Simulation summary

Cs2EuSiTe4 in I-42m by PBE => largest atomic moment 6.89 μB, magnetisation 0.24 T, lead of parallel spins over the best other order 1 meV per magnetic atom
KTaF6 in P63/mmc by HSE06 => computed least direct gap 8.72 eV
Li2CuZrO4 in Cccm by r2SCAN => largest atomic moment 0.65 μB, magnetisation 0.00 T, lead of parallel spins over the best other order -1 meV per magnetic atom
KZnN in P63/mmc by r2SCAN+rVV10 => net magnetic moment 0.00 μB per atom
Cs2CaSi4 in P21/m by r2SCAN => formation energy -0.24 eV per atom
MgVO2 in I41/amd, start: r²SCAN by G0W0@r2SCAN => band gap by G0W0 from r2SCAN 2.63 eV, least direct gap within one spin by G0W0 from r2SCAN 3.37 eV, splitting of the conduction edge between the spins by G0W0 from r2SCAN 0.00 eV, splitting of the valence edge between the spins by G0W0 from r2SCAN 0.00 eV
Pb2OF2 in P42/nmc by PBE => volume 20.7 Å³ per atom [experiment: volume 19.02 Å³/atom (diffraction)]
CsMn2F6 in Imma by PBE+U => density 3.75 g/cm³
RbMgRhI6 in Imma by r2SCAN+rVV10 => formation energy -0.79 eV per atom
ZrCl in P-3m1 by anisotropic Eliashberg theory in PBEsol => superconducting temperature by anisotropic Eliashberg theory 10.0 K
K2TlI in R-3m by HSE06 => net magnetic moment 0.00 μB per atom
LiMnP in P4/nmm by r2SCAN+rVV10 => computed band gap 0.62 eV
Ir2CoGe in I4/mmm by r2SCAN => volume 13.4 Å³ per atom
Ca2NiCoO6 in P21/c by r2SCAN => density 4.86 g/cm³, cohesive energy 4.95 eV/atom
GeTa4O12 in I-4 by PET-MAD => rise of pressure for each kelvin at fixed volume and 300 K by a learned potential 0.91 MPa/K
TiVBr6 in P42/m by a test of r2SCAN+U+rVV10's magnetic order (no splitting calculated) => mean altermagnetic splitting in HSE06 0.000 eV
LiMgN in Pnma by PBE => bulk modulus 95 GPa
Cs2AgCdCl6 in I4/mmm by r2SCAN => volume 29.1 Å³ per atom
TmPdPb in P-62m by PBE (remark: 4f moments left out) => net magnetic moment 0.00 μB per atom
(S4)(BBr4)2 in P-1 by r2SCAN+D4 => density 3.33 g/cm³, energy above competing phases 38 meV/atom
LiCuO2 in C2/m by r2SCAN+rVV10 => formation energy -1.29 eV per atom
gamma-Fe2SiO4 in Fd-3m by PBE => formation energy -1.67 eV per atom [experiment: formation enthalpy -2.17 eV/atom (spinel, 298 K)]
PuOI in P4/nmm by r2SCAN+rVV10 (remark: the magnetic order is undecided) => largest atomic moment 4.32 μB, magnetisation 0.00 T, lead of parallel spins over the best other order 0.0 meV per magnetic atom
ordered Ba1.5Ca0.5Si in P21/m by PBE => density 3.94 g/cm³, energy above competing phases 1 meV/atom, cohesive energy 3.16 eV/atom, states at Fermi level 0.018 per eV per atom